Simulation summary

compound	space group	case	theory	remark	ω$_{max}$(Γ) [cm⁻¹]	experiment
ScPb2SbO6	Fm-3m	-	SevenNet-l3i5 (machine-learned potential)	without LO-TO splitting	764	-
trigonal Bi$_2$Mg$_2$Ca	#164	uniaxial strain ∥ [1-100]: +1%, transverse dimensions constant	PET-OMat-S (machine-learned potential)	without LO-TO splitting	222	-
hexagonal AgCl	#186	-	PBE	without LO-TO splitting	190	AgCl (Fm-3m): highest zone-centre phonon = 105 cm⁻¹ (290 K, far-infrared reflection)
tetragonal ordered BeTe$_{0.5}$S$_{0.5}$	#115	-	PBE	without LO-TO splitting	568	-
monoclinic TiMgO$_3$	#12	-	rigid-ion Morse (force field)	doubtful: it relaxed to a cell whose proportions differ from the given one's by over 8%; without LO-TO splitting	815	TiMgO3 (R-3): highest zone-centre phonon = 714 cm⁻¹ (powder, 293 K, Raman spectroscopy)
tetragonal ordered BaZr$_{0.5}$Ti$_{0.5}$O$_3$	#99	under biaxial strain of -1% in the (110) plane	rigid-ion Morse (force field)	doubtful; without LO-TO splitting	915	-
InGaAl4As6	P3m1	-	GFN1-xTB (tight binding)	without LO-TO splitting	368	-
SnSiGe2	P3m1	-	GFN1-xTB (tight binding)	without LO-TO splitting	306	-
orthorhombic ordered In$_{0.25}$Ga$_{0.75}$As$_{0.5}$Sb$_{0.5}$	#35	+2% (001) biaxial strain, out-of-plane dimension fixed	SevenNet-0 (machine-learned potential)	without LO-TO splitting	188	-
monoclinic NaBO$_2$	#14	-	SevenNet-l3i5 (machine-learned potential)	without LO-TO splitting	1408	-
GaN	-	sheet	r2SCAN	without LO-TO splitting	733	-
Pd2Si	Fm-3m	+1% biaxial strain in the (001) plane	PBE	without LO-TO splitting	307	-